We ran GGA-PBEsol on L12 Ni3Ge (keeping the Ni3Si lattice) and found that its net spin moment is 0.00 μB/atom.
When V3Mn3Pb2 (Pm) is calculated with r²SCAN (remark: doubtful), the net spin moment is 0.84 μB/atom.
We ran GGA-PBE on manganese telluride (MnTe) (#194) ((0001)-plane biaxial strain: +2.4%, cell clamped out of plane) and found that its net spin moment is 1.31 μB/atom.
We ran LDA on Co3Au3Sn2 (R3m) and found that its net spin moment is 0.43 μB/atom.
We ran GGA-PBE on PtNi2 (P-3m1) and found that its net spin moment is 0.53 μB/atom.
When GaVTe4 (P2/m) is calculated with GGA-PBE, the net spin moment is 0.00 μB/atom.
When Ag1 F4 Li1 Mn1 (#91) is calculated with r²SCAN, the net spin moment is 0.71 μB/atom.
When ordered MnSe0.5Te0.5 (#166) ([11-20]–[1-100] shear strain: +1.2%) is calculated with GGA-PBE, the net spin moment is 0.00 μB/atom.
When Ru3Co4Ni (Amm2) is calculated with GGA-PBEsol, the net spin moment is 0.69 μB/atom.
When Au1 Si1 V6 (#200) is calculated with PW91, the net spin moment is 0.00 μB/atom.
We ran rVV10 on Re1 Se3 Ta1 Te1 (#156) and found that its net spin moment is 0.05 μB/atom.
When Fe5 Mn1 (#164) (-0.75% (0001) biaxial strain) is calculated with GGA-PBEsol, the net spin moment is 1.88 μB/atom.
We ran r²SCAN on Cu1 O7 V3 (#148) and found that its net spin moment is 0.18 μB/atom.
When Co1 Cr4 Mg1 O8 (#216) is calculated with AM05 (remark: not the ground state), the net spin moment is 1.06 μB/atom.
We ran optB86b-vdW on ScMn6Sn4Ge2 (P6/mmm) and found that its net spin moment is 0.92 μB/atom.
We ran GGA-PBEsol on a sheet of V3Se4S2 and found that its net spin moment is 0.13 μB/atom.
When Co2 Hf1 (#227) is calculated with r²SCAN (remark: doubtful), the net spin moment is 0.66 μB/atom.
When Cl1 Fe1 O3 Sr2 (#129) (AFM stacking of FM (100) layers) is calculated with GGA-PBEsol, the net spin moment is 0.00 μB/atom.
When Gd1 Ni5 (#191) ([11-20] axis strained uniaxially by +3%) is calculated with GGA-PBEsol, the net spin moment is 1.36 μB/atom. When unstrained Gd1 Ni5 (P6/mmm) is measured, the saturation moment per atom is 1.128 μB (polycrystal, 4.2 K, magnetization saturated at 9 T).
When CaCu5-type lanthanum pentanickel (under 4 GPa) is calculated with LDA (remark: doubtful), the net spin moment is 0.00 μB/atom.
We ran GGA-PBEsol on Ag1 Co1 (#10) and found that its net spin moment is 0.84 μB/atom.
We ran vdW-DF-cx on Co1 Fe2 Ni1 (#225) (under 3 GPa) and found that its net spin moment is 1.95 μB/atom.
We ran GGA-PBE on Al2 Ca4 Mn2 O11 (#123) (remark: not the ground state) and found that its net spin moment is 0.32 μB/atom.
When Rb2Fe2Ta4O13 (C2/m) is calculated with PBE+U, the net spin moment is 0.38 μB/atom.
When Li1 Mn1 Se1 Te1 (#8) is calculated with GGA-PBE, the net spin moment is 0.00 μB/atom.
We ran GGA-PBEsol on L12 MnPt3 (FM state) and found that its net spin moment is 1.04 μB/atom. Experimentally, MnPt3 (Cu3Au type, Pm-3m) has a saturation moment per atom of 1.03 μB (77 K).
When Co2 Fe1 Ni1 (#65) (-1.5% (001) biaxial strain) is calculated with GGA-PBE, the net spin moment is 1.62 μB/atom.
We ran GGA-PBEsol on Cu1 Mn1 O6 Ti2 (#146) and found that its net spin moment is 0.40 μB/atom.
We ran GGA-PBE on cobalt chloride (CoCl2) (#122) (remark: not the ground state) and found that its net spin moment is 1.00 μB/atom.
When Ag5 Cr1 O8 Si2 (#5) is calculated with PBE+U, the net spin moment is 0.19 μB/atom.
We ran r²SCAN on O8 Ti3 W1 (#12) and found that its net spin moment is 0.17 μB/atom.
When ordered Cd1.5Mg0.5CuO3 (#157) is calculated with WC, the net spin moment is 0.17 μB/atom.